ordered Ge0.8125Si0.1875 (P3m1, no. 156)
functional: GFN1-xTB (tight binding)
volume per atom: 24 Å³/atom

In4Au (Ccce, no. 68), -1% equibiaxial strain in (010)
functional: PET-MAD-S 1.6 (machine-learned potential)
volume per atom: 24 Å³/atom

Fe2BiTiO6 (R3, no. 146)
functional: DFT (PBEsol)
volume per atom: 11 Å³/atom

Ag3LiI4 (C2/m, no. 12)
functional: GFN1-xTB (tight binding)
volume per atom: 28 Å³/atom

WMo (Cmmm), at 6 GPa
functional: DFT (PBEsol)
volume per atom: 15 Å³/atom

cubic SrTiO3 (Pm-3m), +1% uniaxial strain along [001]
functional: PET-OMat-S (machine-learned potential)
volume per atom: 12 Å³/atom
lab value: unstrained SrTiO3 (Pm-3m): volume 11.91 Å³/atom (diffraction)

Li2TaNbO6 (R-3)
functional: DFT (PBEsol)
volume per atom: 11 Å³/atom

zincblende GaP (F-43m, no. 216)
functional: PBE+D3(BJ)
volume per atom: 20 Å³/atom
lab value: volume 20.24 Å³/atom (diffraction)

Zr3TiSi4 (Pm), -2% uniaxial strain along [010]
functional: PET-OMAD-S (machine-learned potential)
volume per atom: 17 Å³/atom

MgKBO3 (P6_3/mmc, no. 194)
functional: DFT-LDA
volume per atom: 11 Å³/atom
lab value: MgKBO3 (P213): volume 13.30 Å³/atom (295 K, diffraction)

BiSbSeTe2 (Cm, no. 8)
functional: rev-vdW-DF2
volume per atom: 33 Å³/atom

LaNbO4 (I41/a), -0.75% biaxial strain in the (001) plane
functional: PET-OMAD-S (machine-learned potential)
volume per atom: 14 Å³/atom
lab value: unstrained LaNbO4 (C2/c): volume 13.95 Å³/atom (diffraction)